DFT results

Compound  Space group  Functional  max. atomic moment [Bohr magnetons]  Magnetisation μ0M [T]  abs(P(EF)) [%]  Energy of the lowest non-ferromagnetic order relative to the ferromagnetic state [meV per magnetic atom]  experimental value
GdRuSi  P4/nmm  DFT (r2SCAN)  7.23  1.53  2  23  saturation moment per atom = 2.133 μB (magnetization)